First-principles data

* Os (space group P63/mmc), +1.6% biaxial strain in the (0001) plane: PBEsol+SOC density of states within about 0.2 eV of the Fermi level 0.619 states/eV per atom, mean Fermi velocity 7.338 10⁵ m/s
* 2H-ZnS, P = 10 GPa: mBJ hole mass (harmonic mean over directions) 0.630 m_e; vs observed: ZnS (P63mc) at ambient pressure: hole mass = 0.49 m_e (in the basal plane, top)
* Ba3 F8 Pb1 (space group #221): PET-OMAD-S (machine-learned potential) bulk modulus 59 GPa
* 2H-SiC (space group P63mc), +2% biaxial strain in the (0001) plane: GGA-PBEsol shear modulus (Hill average) 177.5 GPa, Young's modulus (Hill average) 407.4 GPa, elastic constant C11 449.5 GPa, elastic constant C12 76.92 GPa, elastic constant C13 43.94 GPa; vs observed: SiC (α, P63mc): Young's modulus = 450 GPa (pressureless-sintered dense commercial ceramic); unstrained SiC (phase not stated): shear modulus = 200 GPa (ceramic)
* Heusler ScPd2Sn: DFT-LDA density of states within about 0.2 eV of the Fermi level 0.478 states/eV per atom, mean Fermi velocity 4.890 10⁵ m/s, shear modulus (Hill average) 35.84 GPa, Young's modulus (Hill average) 99.80 GPa, elastic constant C11 171.1 GPa, elastic constant C12 146.4 GPa
* Na1 Zn3 (space group #221): r2SCAN meta-GGA (remark: without LO-TO splitting) highest zone-center phonon frequency 243 cm-1
* Al1 Cu1 Ti2 (space group #123): GGA-PBEsol (remark: without LO-TO splitting) highest zone-center phonon frequency 318 cm-1
* WC-type ZrTe, uniaxial [0001] strain of +1.2%: r2SCAN+SOC energy relative to the unstrained cell 1.353 meV/atom, uniaxial stress, positive in tension 1.534 GPa